When chalcopyrite AgInS2 is calculated with SCAN (remark: doubtful: it includes the strain energy of another functional's geometry), the E_form is -0.6 eV per atom.

When Sc2Ni8ZnAu [P-4m2] (1 + 1 superlattice) is calculated with GGA-PBEsol, the E_form is -0.4 eV per atom.

We ran MACE-MPA-0 (machine-learned potential) on Mg2Zn2Cd2S4TeSe [Cm] (1 + 1 superlattice) and found that its E_form is -0.9 eV per atom.

We ran GGA-PBEsol on Sb2As5P5 [Pc] (2 + 2 superlattice) and found that its E_form is 0.1 eV per atom.

We ran GGA-PBEsol on InAl2GaAs2Sb2 [P1] and found that its E_form is -0.2 eV per atom.

When AgAlGaS3Br [Cm] (1/1 superlattice) is calculated with r²SCAN, the E_form is -0.9 eV per atom.

We ran WC on SiGeS4 [I-4] (1/1 superlattice) and found that its E_form is -0.5 eV per atom.

We ran r2SCAN+D3(BJ) on SrAuSi [P-6m2] (remark: doubtful: it includes the strain energy of another functional's geometry) and found that its E_form is -0.7 eV per atom.

In the lab, MgTiO3 (R-3) shows a formation enthalpy of -1570 kJ/mol (298 K, Kubaschewski's thermochemical tables). When MgTiO3 [Cmcm] is calculated with SCAN (remark: doubtful: it includes the strain energy of another functional's geometry), the E_form is -3.2 eV per atom.

We ran r²SCAN on AuAlSn [P4_2/mmc] (1/1 superlattice) and found that its E_form is -0.2 eV per atom.

We ran DFT-LDA on Mg2HgAs2 [P3m1] (remark: doubtful: it includes the strain energy of another functional's geometry) and found that its E_form is -0.4 eV per atom.

When TiMoCu [P4/nmm] is calculated with DFT-LDA (remark: doubtful: it includes the strain energy of another functional's geometry), the E_form is -0.2 eV per atom.

We ran r²SCAN on LaRhPdSbAs [P4/nmm] and found that its E_form is -1.1 eV per atom.

When VWIr4 [P2/m] (1 + 1 superlattice) is calculated with PET-OMAD-S (machine-learned potential), the E_form is -0.3 eV per atom.

We ran MACE-MPA-0+D3(BJ) (machine-learned potential) on CuHg2BSe2S2 [P-4] (2/2 superlattice) and found that its E_form is -0.2 eV per atom.

When ZnAsP [I2_12_12_1] is calculated with HSE (remark: doubtful: it includes the strain energy of another functional's geometry), the E_form is -0.2 eV per atom.